When alpha-Li₃Sb is calculated with B3LYP, the calculated band-gap energy is 1.7 eV. Experimentally, Li3Sb (P63/mmc) has a band gap of 1.0 eV (hexagonal, n-type). When Y₂Mg [R32, no. 155] is calculated with revPBE, the calculated band-gap energy is 0.0 eV. We ran HSE06 on GaInTe₅ [I4̄, no. 82] and found that its calculated band-gap energy is 1.4 eV. We ran PBE0@PBE on Bi₂Sb₂Se₃Te₃ [Cm, no. 8] and found that its calculated band-gap energy is 1.3 eV. We ran r2SCAN+D3(BJ) on GaB₅N₅As [P1, no. 1] and found that its calculated band-gap energy is 0.0 eV. When Pt₄K₂Se₃S₃ [Cm, no. 8] is calculated with HSE06, the calculated band-gap energy is 1.8 eV. When Zn₂MgSe₃ [P3m1, no. 156] is calculated with LDA, the calculated band-gap energy is 1.3 eV. We ran r²SCAN on a sheet of TiSnS4 [P2/m] (2 layers) (remark: doubtful: the gap is so narrow that the bands may be crossed or inverted) and found that its calculated band-gap energy is 0.1 eV. When beta-TeO₂ is calculated with HSE06@PBE, the calculated band-gap energy is 3.1 eV. As measured, it has an optical gap of 3.7 eV (optical absorption). We ran PBEsol on WTa₂Si₆(001) [C222, no. 21] (film 6.6 angstroms in thickness) and found that its calculated band-gap energy is 0.0 eV. When HfTe₂ [C2/m, no. 12] is calculated with optB88-vdW, the calculated band-gap energy is 0.0 eV. When Ge₂Sb₂S₅ [P3̄m1, no. 164] is calculated with HSE06@PBE, the calculated band-gap energy is 0.7 eV. We ran PBE on ordered Si₀.₅Ge₀.₂₅Sn₀.₂₅(112̄0) [P3m1, no. 156] (film thickness: 4.0 Å, termination: H) and found that its calculated band-gap energy is 2.5 eV. We ran r²SCAN on the (11-20) surface of GaAlPSb [R3m] (8.3 Å film) and found that its calculated band-gap energy is 1.2 eV. When monoclinic Y₂O₃(100) [C2/m, no. 12] (film 4.5 angstroms in thickness) is calculated with PBE, the calculated band-gap energy is 3.5 eV. In experiments on bulk Y2O3 (Ia-3), the optical gap is 5.61 eV (polycrystal, Tauc analysis of the UV absorption edge). When zinc-blende GeC [F-43m] is calculated with PBE0, the calculated band-gap energy is 3.3 eV. When Sc₂O₃ [R3̄c, no. 167] is calculated with HSE06, the calculated band-gap energy is 6.0 eV. In the lab, Sc2O3 (Ia-3) shows a band gap of 5.9 eV (single crystal). When Pb₃S₂Se(101̄0) [P3̄m1, no. 164] (film 7.3 angstroms in thickness) is calculated with HSE03, the calculated band-gap energy is 1.4 eV. When Na6CdBr8 [Fm-3m] is calculated with HSE03, the calculated band-gap energy is 4.4 eV. When Li3AgCl3Br [I4mm] is calculated with revPBE, the calculated band-gap energy is 2.5 eV. When Al₂CS(112̄0) [R3m, no. 160] (film 8.6 angstroms in thickness) is calculated with PBE, the calculated band-gap energy is 0.6 eV. When a film, in (101̄0) orientation, of PdTe₂ (ca. 10 Å thick, outermost tellurium exchanged for sulfur) is calculated with r²SCAN, the calculated band-gap energy is 0.0 eV. When rutile SnO₂(100) [P4₂/mnm, no. 136] (film 9.5 angstroms in thickness) is calculated with HSE06@PBE, the calculated band-gap energy is 3.1 eV. Measurements on bulk SnO2 (P42/mnm) find a band gap of 3.5 eV (approximate). When Bi₃Sb₃Se₂STe₆ [Cm, no. 8] is calculated with revPBE+D3(BJ) (remark: doubtful: the gap is so narrow that the bands may be crossed or inverted), the calculated band-gap energy is 0.1 eV. We ran r²SCAN on a film, in (100) orientation, of WGeSi (thickness ≈ 8 Å) and found that its calculated band-gap energy is 0.0 eV. When a (110) film of InTe (about 11 Å thick, with Pb for the outermost In) is calculated with PBE, the calculated band-gap energy is 0.0 eV. When Hg₂CdS₃(112̄0) [P3m1, no. 156] (film 4.2 angstroms in thickness) is calculated with PBEsol, the calculated band-gap energy is 1.4 eV. We ran r2SCAN+D3(BJ) on Cd₂PCl [P3m1, no. 156] and found that its calculated band-gap energy is 0.0 eV. When a two-dimensional (2D) nanosheet of ZnSn₃O₄ is calculated with PBE, the calculated band-gap energy is 2.6 eV. We ran HSE06@PBE on the (010) surface of orthorhombic Ag2SO4 [Fddd] (8.5 Å film) and found that its calculated band-gap energy is 3.0 eV. Experimentally, bulk Ag2SO4 (orthorhombic, Fddd) has a band gap of 3.86 eV (powder, 300 K, UV-vis-NIR diffuse reflectance). We ran HSE06@PBE on the (0001) surface of alpha-quartz GeO2 [P3221] (9.5 Å film) and found that its calculated band-gap energy is 5.4 eV. In experiments on bulk GeO2 (hexagonal, quartz type, P3121), the band gap is 6.6 eV. We ran r²SCAN on the (001) surface of Li [Fm-3m] (8.6 Å film) and found that its calculated band-gap energy is 0.0 eV. When bulk Li (phase not stated) is measured, the band gap is 0 eV (a metal, no gap).